Task: estimate the PBEsol result for Ti3Cr2N5 (C2/m, no. 12).
Answer: a 9.752 Å, lattice parameter b 2.954 Å, lattice parameter c 7.096 Å, theoretical density 5.904 g/cm^3, average nearest-neighbor distance 2.015 Å and conventional-cell β 119.1 deg

Q: What does PBEsol give for W3Ge2Si4 (C2/m, no. 12)?
A: The a is 12.13 Å, the lattice parameter b is 4.579 Å, the lattice parameter c is 4.579 Å and the conventional-cell β is 100.9 deg.

Q: What does PBE give for Ni3SO6 (R3, no. 146)?
A: The a is 4.919 Å and the lattice parameter c is 13.65 Å.

Task: estimate the PBEsol result for WTiO4 (Pmma, no. 51).
Answer: a 3.933 Å, lattice parameter b 3.827 Å, lattice parameter c 8.961 Å, theoretical density 7.280 g/cm^3, average nearest-neighbor distance 1.924 Å and smallest interatomic separation 1.887 Å

Task: estimate the PBEsol result for O substituting for As in InAs (P3m1) (1 in 18).
Answer: a 4.274 Å, lattice parameter c 6.967 Å, average of the 4 shortest interatomic distances from the doping site 2.321 Å and relative change in volume per atom -2.504 %

Q: What does PBE give for GaAl5N6 (Cm)?
A: The a is 16.34 Å, the lattice parameter b is 3.146 Å and the lattice parameter c is 5.066 Å.

Q: What does PBE give for rock-salt LuBi?
A: The a is 6.218 Å, the theoretical density is 10.61 g/cm^3, the average nearest-neighbor distance is 3.109 Å and the smallest interatomic separation is 3.109 Å.
In experiments on it, a = 6.16 Å.

Task: estimate the PBE result for AgIn (P3m1, no. 156).
Answer: a 3.187 Å, lattice parameter c 9.988 Å, theoretical density 8.419 g/cm^3, average nearest-neighbor distance 2.973 Å and smallest interatomic separation 2.892 Å

Q: What does PBEsol give for the point defect Zn_Ni in NiSi (Pmmn, no. 59) (1 of 16 replaced)?
A: The a is 2.956 Å, the lattice parameter b is 3.306 Å, the lattice parameter c is 4.694 Å, the average of the 10 shortest interatomic distances from the doping site is 2.525 Å and the relative change in volume per atom is 1.513 %.

Task: estimate the PBE result for Sc2InGaN4 (Cmmm, no. 65).
Answer: a 6.373 Å, lattice parameter b 9.173 Å and lattice parameter c 3.165 Å

Task: estimate the PBE+D3(BJ) result for Au substituting for Cu in tolbachite (CuCl2) (C2/m) (16.7% Au).
Answer: a 7.039 Å, lattice parameter b 3.342 Å, lattice parameter c 6.700 Å, average of the 4 shortest interatomic distances from the doping site 2.337 Å and relative change in volume per atom 3.265 %

Task: estimate the PBEsol result for V substituting for Ge in Zn2HfGeO6 (R3) (1 in 4).
Answer: a 5.142 Å, lattice parameter c 13.77 Å, average of the 6 shortest interatomic distances from the doping site 1.935 Å and relative change in volume per atom 0.293 %

Q: What does PBE+D3(BJ) give for MoTaS4 (P-6m2, no. 187)?
A: The a is 3.228 Å and the lattice parameter c is 12.00 Å.

Task: estimate the r²SCAN result for Ac (Fm-3m).
Answer: a 5.694 Å, theoretical density 8.168 g/cm^3, average nearest-neighbor distance 4.026 Å and smallest interatomic separation 4.026 Å
In experiments on Ac (fcc, Fm-3m), the density is 10.07 g/cm³ (298 K, X-ray).

Q: What does PBE give for RuWN2 (P3m1)?
A: The a is 2.890 Å and the lattice parameter c is 6.396 Å.

Q: What does PBE give for Th2S3-type Ti2O3?
A: The a is 7.878 Å, the lattice parameter b is 2.853 Å, the lattice parameter c is 8.194 Å, the theoretical density is 5.184 g/cm^3, the average nearest-neighbor distance is 2.053 Å and the smallest interatomic separation is 2.001 Å.
When Ti2O3 (Pnma) is measured, a = 7.824, b = 2.85, c = 8.121 Å (powder, synchrotron X-ray diffraction, on the paper's own axes). When Ti2O3 (trigonal, R-3c) is measured, the density is 4.6 g/cm³.

Task: estimate the r²SCAN+D3(BJ) result for WMoS3Se (P3m1, no. 156).
Answer: a 3.201 Å and lattice parameter c 12.52 Å

Q: What does PBE give for the point defect Mg_Sc in cubic Laves phase ScIr2 (1 of 8 replaced)?
A: The a is 7.403 Å, the average of the 16 shortest interatomic distances from the doping site is 3.100 Å and the relative change in volume per atom is -0.134 %.

Task: estimate the PBEsol result for F substituting for O in ZnO (P42/mnm) (1 in 16).
Answer: a 5.553 Å, lattice parameter c 3.260 Å, average of the 4 shortest interatomic distances from the doping site 2.177 Å and relative change in volume per atom 1.900 %

Q: What does PBE give for wurtzite HgS?
A: The a is 4.244 Å, the lattice parameter c is 6.925 Å, the theoretical density is 7.154 g/cm^3, the average nearest-neighbor distance is 2.595 Å and the smallest interatomic separation is 2.595 Å.
In the lab, HgS (phase not stated) shows a density of 8.1 g/cm³.

Q: What does PBE give for Li2CuS2 (Pmm2, no. 25)?
A: The a is 3.810 Å, the lattice parameter b is 3.810 Å and the lattice parameter c is 5.899 Å.

Task: estimate the PBE result for the point defect Cd_Al in GaAlAsSb (P3m1, no. 156) (1 of 9 replaced).
Answer: a 4.228 Å, lattice parameter c 7.030 Å, average of the 4 shortest interatomic distances from the doping site 2.723 Å and relative change in volume per atom 0.640 %

Task: estimate the r²SCAN result for SrGaAl2As (P3m1, no. 156).
Answer: a 4.234 Å, lattice parameter c 7.533 Å, theoretical density 4.065 g/cm^3, average nearest-neighbor distance 2.649 Å and smallest interatomic separation 2.471 Å

Task: estimate the PBE result for the point defect Mg_Ga (next to 1 As and 3 Sb) in Ga2AlAs2Sb (P3m1, no. 156) (1 of 8 replaced).
Answer: a 4.155 Å, lattice parameter c 10.44 Å, average of the 4 shortest interatomic distances from the doping site 2.691 Å and relative change in volume per atom 0.621 %

Task: estimate the PBEsol result for RhCuAl2 (P4/mmm).
Answer: a 2.971 Å, lattice parameter c 5.959 Å, theoretical density 6.957 g/cm^3, average nearest-neighbor distance 2.574 Å and smallest interatomic separation 2.573 Å

Task: estimate the PBE result for In2TeSe (P4/mmm, no. 123).
Answer: a 4.315 Å and lattice parameter c 6.156 Å

Q: What does PBE give for Cu4SbAs (P4mm, no. 99) ((001) biaxial strain, ε∥ = +2.25%)?
A: The a is 4.022 Å and the lattice parameter c is 5.930 Å.

Q: What does PBEsol give for Li2GeO3 (Cmc21)?
A: The a is 9.616 Å, the lattice parameter b is 5.464 Å, the lattice parameter c is 4.852 Å, the theoretical density is 3.505 g/cm^3, the average nearest-neighbor distance is 1.809 Å and the mean nearest-neighbour (NN) distance of germanium for a coordination number of 4 is 1.776 Å.
Measurements on Li2GeO3 (Cmc21) find a = 9.634, b = 5.481, c = 4.843 Å (diffraction, on the paper's own axes) and a density of 3.53 g/cm³ (294 K).

Task: estimate the PBE result for MgZn2O3 (P3m1, no. 156).
Answer: a 3.271 Å, lattice parameter c 7.976 Å, theoretical density 4.563 g/cm^3, average nearest-neighbor distance 1.995 Å and mean nearest-neighbour (NN) distance of magnesium for a coordination number of 4 1.988 Å

Task: estimate the r²SCAN+D3(BJ) result for the point defect Sb_Ti in TiMoS4 (P-6m2, no. 187) (1 of 4 replaced).
Answer: a 3.277 Å, lattice parameter c 12.18 Å, average of the 6 shortest interatomic distances from the doping site 2.547 Å and relative change in volume per atom 2.422 %

Task: estimate the PBE result for MnZnOS (P3m1, no. 156).
Answer: a 3.651 Å, lattice parameter c 5.819 Å, theoretical density 4.163 g/cm^3, average nearest-neighbor distance 2.112 Å and smallest interatomic separation 1.999 Å

Q: What does LDA give for PbTe (Fm-3m)?
A: The a is 6.380 Å, the theoretical density is 8.562 g/cm^3, the average nearest-neighbor distance is 3.190 Å and the smallest interatomic separation is 3.190 Å.
When PbTe (Fm-3m) is measured, a = 6.157 Å (diffraction) and the density is 8.16 g/cm³ (given as specific gravity).